First-principles data

At the DFT-PBEsol level, Y$_{3}$GaO (space group Cmcm, no. 63) shows a bulk modulus B$_{0}$ of 85 GPa.
At the PET-OMAD-S+D3(BJ) (machine-learned potential) level, Sb$_{2}$SeTe$_{2}$ (space group C2/m, no. 12) shows a bulk modulus B$_{0}$ of 46 GPa. Experimentally, Sb2SeTe2 (R-3m) has a bulk modulus of 44 GPa (powder, high-pressure X-ray diffraction).
At the DFT-HSE06 level, Cs$_{2}$CaZn$_{2}$SeS$_{3}$ (space group Cm, no. 8) shows a bulk modulus B$_{0}$ of 29 GPa.
According to PET-OMat-S (machine-learned potential), La$_{6}$InSn$_{2}$ (space group P$\bar{6}$2m, no. 189) has a bulk modulus B$_{0}$ of 38 GPa.
At the MACE-MPA-0 (machine-learned potential) level, YNpH$_{4}$ (space group P4/mmm, no. 123) shows a bulk modulus B$_{0}$ of 79 GPa.
According to DFT-PBEsol, Mg$_{2}$Cd$_{2}$TeS$_{3}$ (space group Cm, no. 8) has a bulk modulus B$_{0}$ of 53 GPa.
According to SevenNet-0 (machine-learned potential), Nb$_{4}$AlC$_{2}$P (space group P$\bar{6}$m2, no. 187) has a bulk modulus B$_{0}$ of 166 GPa.
At the SevenNet-0 (machine-learned potential) level, La$_{2}$CoPtGe$_{4}$ (space group Amm2, no. 38) shows a bulk modulus B$_{0}$ of 94 GPa.
At the MACE-MPA-0 (machine-learned potential) level, CaZnGe (space group P$\bar{6}$m2, no. 187) shows a bulk modulus B$_{0}$ of 46 GPa.
According to EAM (force field), Zr$_{3}$Co$_{2}$Cu (space group P4/mmm, no. 123) has a bulk modulus B$_{0}$ of 126 GPa.
According to DFT-r2SCAN, TiSiGe (space group Pm, no. 6) has a bulk modulus B$_{0}$ of 125 GPa.
At the DFT-PBEsol level, TaRhZn2 (space group Cmm2) shows a bulk modulus B$_{0}$ of 159 GPa.
At the DFT-r2SCAN level, La$_{2}$CeSn$_{3}$Bi$_{6}$ (space group C2/m, no. 12) shows a bulk modulus B$_{0}$ of 56 GPa.
According to DFT-PBEsol, K$_{2}$NaSbO$_{4}$ (space group I$\bar{4}$, no. 82) has a bulk modulus B$_{0}$ of 28 GPa.
At the DFT-r2SCAN level, LuAu$_{3}$ (space group Pmmn, no. 59) shows a bulk modulus B$_{0}$ of 124 GPa.
At the MACE-MPA-0 (machine-learned potential) level, SrCa$_{3}$Mg$_{4}$ (space group P4/mmm, no. 123) shows a bulk modulus B$_{0}$ of 24 GPa.